tetragonal Ag<sub>5</sub>Cu [P4/mmm, No. 123] was studied in LAK, where its electronic density of states near the Fermi level (within about 0.2 eV) equals 0.270 states/eV per atom.
trigonal BaSnSeO<sub>6</sub> [P312, No. 149] was studied in r²SCAN (remark: without LO-TO splitting), where its highest Γ-point phonon frequency equals 675 cm-1.
Within HISS, tetragonal TaRh<sub>2</sub>Al [I4/mmm, No. 139] is found to have an electronic density of states near the Fermi level (within about 0.2 eV) of 0.089 states/eV per atom.
Within optB86b-vdW, Al3AsSb2 [I-4m2] (-3.6% biaxial strain in the (001) plane, other dimensions held) is found to have a computed E<sub>g</sub> (direct) of 0.978 eV.
Within GW (G₀W₀@PBEsol), hexagonal Al<sub>5</sub>C<sub>3</sub>N [P6<sub>3</sub>mc, No. 186] (+3% (10-10) biaxial strain, out-of-plane dimension fixed) is found to have a computed band gap of 1.43 eV. In the lab, unstrained Al5C3N (alloy, P63/mmc) shows a band gap of 2.2 eV.
tetragonal Zn<sub>3</sub>SnS<sub>4</sub> [P4/mmm, No. 123] was studied in GGA-PBEsol, where its lowest Γ-point phonon frequency excluding acoustic modes (imaginary reported as negative) equals -89.74 cm-1.
Within r²SCAN, monoclinic HfSi<sub>2</sub>O<sub>6</sub> [Cm, No. 8] (at the lattice parameters of HfTi<sub>2</sub>O<sub>6</sub>) is found to have a computed band gap of 2.94 eV.
triclinic Al<sub>4</sub>S<sub>2</sub>TeSe<sub>3</sub> [P1, No. 1] was studied in GGA-PBEsol, where its ΔE<sub>f</sub> equals -0.80 eV per atom.
Within GGA-PBEsol, MoWO6 [P-1] is found to have a transverse wave speed c<sub>T</sub> in a polycrystalline solid of 2.571 km/s and a Θ<sub>D</sub> (elastic) of 352.9 K.
tetragonal GdCuMnGe<sub>2</sub> [I-4m2, No. 119] (biaxial ε<sub>∥</sub> = -3.6%, (100) plane) was studied in r²SCAN+SOC, where its total magnetic moment per atom equals 2.14 Bohr magnetons per atom.
Within GGA-PBEsol, tetragonal AlB<sub>2</sub>As<sub>3</sub> [I-4m2, No. 119] (pressure: 2.5 GPa) is found to have a lowest Γ-point phonon frequency excluding acoustic modes (imaginary reported as negative) of 94.92 cm-1, a direction-averaged lattice contribution to the thermal conductivity at 300 K of 82.99 W/(m·K), a lattice thermal conductivity perpendicular to the c axis at 300 K of 97.19 W/(m·K) and a lattice thermal conductivity (κ<sub>xx</sub> + κ<sub>yy</sub> + κ<sub>zz</sub>)/3 at 300 K with one isotope per element of 84.37 W/(m·K).
orthorhombic Ru<sub>2</sub>RhNiAl<sub>4</sub> [Pmm2, No. 25] (-3% strain along [100], no Poisson relaxation) was studied in r²SCAN (remark: doubtful: the average over energy may be far from the value at the Fermi level itself, and can even change the other way), where its electronic density of states near the Fermi level (within about 0.2 eV) equals 0.206 states/eV per atom.
Within HSE, zinc-blende GaSb [F-43m] (+2.4% shear strain between [001] and [110]) is found to have a computed E<sub>g</sub> (direct) of 0.719 eV. In experiments on unstrained GaSb (zinc blende, F-43m), the band gap is 0.81 eV (0 K, low-temperature photoluminescence).
Within GGA-PBEsol, monoclinic SrCaSn<sub>3</sub>O<sub>8</sub> [Cm, No. 8] is found to have a transverse wave speed c<sub>T</sub> in a polycrystalline solid of 2.901 km/s and a Θ<sub>D</sub> (elastic) of 398.0 K.
Ba3GeS4O [R3m] was studied in GGA-PBEsol, where its volume equals 27.7 Å^3/atom.
rhombohedral BeCdZn<sub>2</sub>O<sub>4</sub> [R3m, No. 160] was studied in GGA-PBEsol (remark: doubtful: the cell is unstable against strain in DFT), where its second-order elastic constant C<sub>11</sub> equals 113.8 GPa, its second-order elastic constant C<sub>12</sub> equals 150.2 GPa, its second-order elastic constant C<sub>13</sub> equals 105.2 GPa, its second-order elastic constant C<sub>33</sub> equals 318.9 GPa and its second-order elastic constant C<sub>44</sub> equals 19.48 GPa.